When fluorite-type CoSi2 (Fm-3m) is calculated with r²SCAN+D4, the lattice parameter along the a axis is 5.299 angstrom. When CoSi2 (Fm-3m) is measured, a = 5.365 Å.
When BaCuSF (P4/nmm) (on the r2SCAN structure) is calculated with LC-ωPBE, the computed energy gap is 7.57 eV. Measurements on it find a band gap of 3.2 eV (P4/nmm, 298 K, bulk, undoped).
When Cd12Ge17B8O58 (P-4) is calculated with vdW-DF3-opt2, the mean atomic volume is 11.2 Å^3/atom. In the lab, it shows a volume of 11.02 Å³/atom (293 K, diffraction).
When La3S4 (I-43d) is calculated with PBE+D3, the elastic stiffness c33 is 132 GPa, the elastic stiffness c44 is 34.7 GPa and the elastic stiffness c66 is 34.7 GPa.
We ran LC-ωPBE on orthorhombic yttrium orthoferrite (Pnma, No. 62) (on the r2SCAN+U structure) and found that its computed min. direct gap is 8.92 eV. In experiments on it, the band gap is 2.6 eV (n-type).
When spinel-type potassium tetracyanocadmate is calculated with r²SCAN+D3, the effective isotropic shear modulus μ is 2.59 GPa, the Young's modulus of a randomly oriented polycrystal is 7.40 GPa, the orientation-averaged Poisson's ratio is 0.429, the elastic stiffness c11 is 22.1 GPa, the elastic stiffness c12 is 15.1 GPa and the elastic stiffness c13 is 15.1 GPa.
We ran revPBE+D3 on nickel orthovanadate (Cmce, No. 64) (remark: D3 may have made this false) and found that its lattice parameter along the a axis is 5.891 angstrom, its unit-cell parameter b is 11.424 angstrom and its cell parameter along the c axis is 8.197 angstrom. When it is measured, a = 5.936, b = 11.42, c = 8.24 Å (on the paper's own axes).
When gadolinium iron borate (R32, No. 155) is calculated with HSE06+D3, Reuss's bound, as under hydrostatic pressure, the K0 is 178 GPa.